First-principles data

* KBa2Nb3O9 (P-3m1, no. 164): MACE-MPA-0 (machine-learned potential) formation energy from the elements -2.83 eV/atom
* SnSi4Ge5 (Imm2, no. 44): DFT-PBE theoretical direct gap Eg,dir 0.344 eV
* anatase-type zirconia (I41/amd, no. 141): rSCAN (remark: doubtful: it includes the strain energy of another functional's geometry) formation energy from the elements -3.77 eV/atom [experiment: ZrO2 (monoclinic, P21/c): formation enthalpy -261.5 kcal/mol, or -3.78 eV/atom (298 K)]
* hexagonal cadmium selenide, uniaxially strained by -1% along [0001]: DFT (LDA) V/N 26.9 Å³ per atom [experiment: unstrained CdSe (P63mc): volume 28.05 Å³/atom (diffraction)]
* Pb3S2Se (I4/mmm, no. 139), (001) biaxial strain, ε = +0.5%: DFT-PBEsol theoretical direct gap Eg,dir 0.193 eV
* yttrium orthoferrite (P63/mmc, no. 194): DFT-PBEsol (remark: not the ground state) magnetic moment per atom 0.83 μ_B/atom
* Ru2Cu (Fm-3m, no. 225), with the lattice vectors of Al2Cu: DFT-PBE electronic density of states near the Fermi level (within about 0.2 eV) 1.749 states/eV per atom, average vF 3.128 10⁵ m/s
* SrAl2PbO6 (P4/mmm, no. 123), pressure: 2 GPa: DFT-r2SCAN a-axis lattice constant 3.774 angstrom, length of lattice vector c 7.447 angstrom, crystal density 6.965 g/cm3, nearest-neighbor distance averaged over all atoms 2.026 angstrom, mean Al-site bond distance (CN = 6) 1.879 angstrom
* RuNiSi4 (R-3m, no. 166), pressure: 6 GPa: DFT-PBEsol a-axis lattice constant 3.817 angstrom, length of lattice vector c 19.27 angstrom, crystal density 5.576 g/cm3, nearest-neighbor distance averaged over all atoms 2.327 angstrom, shortest Ru–neighbor distance in the first coordination shell 2.384 angstrom, longest Ru bond length in the first coordination shell 2.428 angstrom
* tetragonal lead titanate (P4mm, no. 99), (001) biaxial strain, ε = +1%: DFT-PBE strain energy Es 1.397 meV per atom, average in-plane normal stress (+ tensile, − compressive) 1.483 GPa
* Hf4ZrC4P (R3m): MACE-MPA-0 (machine-learned potential) (remark: without LO-TO splitting) highest optical phonon frequency at Γ 652 1/cm
* tetragonal lithium indium oxide: DFT-PBEsol (remark: without LO-TO splitting) highest optical phonon frequency at Γ 544 1/cm
* Y2GaInN4 (I-4m2, no. 119): HSEsol theoretical Eg 2.34 eV
* SnGe7 (P3m1, no. 156), (0001) in-plane biaxial strain of +3%, no out-of-plane cell relaxation: SevenNet-0 (machine-learned potential) strain energy Es 11.63 meV per atom, average in-plane normal stress (+ tensile, − compressive) 2.374 GPa
* hcp yttrium: r2SCAN+rVV10 V/N 33.1 Å³ per atom [experiment: volume 33.01 Å³/atom (diffraction)]
* TaTiO4 (Cmmm, no. 65), (100) biaxial strain, ε = +0.75%: MACE-MPA-0 (machine-learned potential) V/N 11.6 Å³ per atom
* zinc blende aluminum nitride: GW (G0W0 from PBE) theoretical Eg 4.63 eV [experiment: band gap 5.34 eV (zincblende)]
* SnSbCl (P3m1, no. 156): PBE+D3(BJ) V/N 29.9 Å³ per atom
* Sr2InSbN4 (C2/m), +0.75% biaxial strain in the (001) plane: PET-OMat-S (machine-learned potential) strain energy Es 1.098 meV per atom, average in-plane normal stress (+ tensile, − compressive) 1.539 GPa
* BaFe2P2O8 (P-1, no. 2), uniaxially strained by +0.8% along [010]: DFT-r2SCAN highest spin moment of any atom 3.656 μB [experiment: unstrained BaFe2P2O8 (R-3): ordered moment 5 μB (for Fe, powder neutron diffraction)]
* CsW3O9 (P6/mmm, no. 191): DFT-PBEsol (remark: doubtful: it includes the strain energy of another functional's geometry) formation energy from the elements -2.30 eV/atom
* CdPbSe2 (P3m1, no. 156): r2SCAN+SOC me* 0.38 m_0
* B2 AuCd (Pm-3m, no. 221), (110) in-plane biaxial strain of +1%, no out-of-plane cell relaxation: DFT-PBEsol electronic density of states near the Fermi level (within about 0.2 eV) 0.246 states/eV per atom, average vF 15.11 10⁵ m/s, strain energy Es 2.569 meV per atom, average in-plane normal stress (+ tensile, − compressive) 2.482 GPa
* Sc2InN3 (I4/mmm), +1.5% uniaxial strain along [110]: DFT-r2SCAN avg. transverse strain εT -0.379 %
* Fe2CoNi5 (Pmmm, no. 47), (100) biaxial strain, ε = -2.4%: DFT-PBEsol a-axis lattice constant 3.564 angstrom, b lattice parameter 3.439 angstrom, length of lattice vector c 6.766 angstrom, crystal density 9.293 g/cm3, nearest-neighbor distance averaged over all atoms 2.408 angstrom, shortest Fe–neighbor distance in the first coordination shell 2.401 angstrom
* SnPbS2 (Imma, no. 74): MACE-MPA-0 (machine-learned potential) total energy with respect to the P4/mmm-ordered phase -0.267 meV per atom
* GeSi3O8 (P3, no. 143): rigid-ion Morse (force field) V/N 17.6 Å³ per atom
* rock salt scandium nitride (Fm-3m, no. 225), +3.38% shear, axes [110] and [001]: PET-OMat-S (machine-learned potential) (remark: without LO-TO splitting) highest optical phonon frequency at Γ 279 1/cm [experiment: ScN (Fm-3m): highest zone-centre phonon 340.7 cm⁻¹ (film, spectroscopic ellipsometry)]
* elpasolite dipotassium sodium hexafluoroaluminate, (111) biaxial strain, ε = +2%: DFT-PBE theoretical direct gap Eg,dir 6.614 eV
* Ga2AsP (Cm, no. 8): revPBE+D3 reciprocal of the direction-averaged inverse hole effective mass 0.201 m_0
* B2 ScAl (Pm-3m), -1.5% biaxial strain in the (001) plane, other dimensions held: optB88-vdW (remark: without LO-TO splitting) highest optical phonon frequency at Γ 281 1/cm
* Ba2CaZr3O9 (Cmmm, no. 65): DFT-HSE06 theoretical Eg 4.77 eV